Formula, Space group, System, Theory, IP [eV], measured
WO3(001) surface, Pbcm, "terminated by a half layer of O, with WO2 beneath, from the bulk band edges", r2SCAN meta-GGA, 7.88, -
CaPtO3, Cmcm, "(130) surface, ending in CaO over 2 O, from the bulk band edges", HSE06 hybrid DFT, 5.20, -
ZnSnP2, P-4m2, "(001) surface, ending in half a plane of Zn over P, from the bulk band edges", r2SCAN meta-GGA, 4.83, ZnSnP2 (I-42d): ionisation energy = 5.2 eV
C12H8Cl2CoN4S2, P-1, "(110) surface, ending in half a plane of H over H, from the bulk band edges", r²SCAN+rVV10, 4.75, -
Y11Nb3O24(12-1) surface, P1, "O-terminated, with O, O and 5 O beneath, from the bulk band edges", HSE06 hybrid DFT, 7.09, -
TaVO5, P21/c, "(11-2) surface, ending in 2 O over half a plane of O and 2 V, from the bulk band edges", r2SCAN meta-GGA, 9.48, -
Cu3VTe3S(02-21) surface, R3m, "Cu-terminated, with 2 Cu beneath, from the bulk band edges", HSE06 hybrid DFT, 5.83, -
ZnInVF6, C2, "(100) surface, ending in half a plane of F over half a plane of F and F, from the bulk band edges", r²SCAN+U, 6.08, -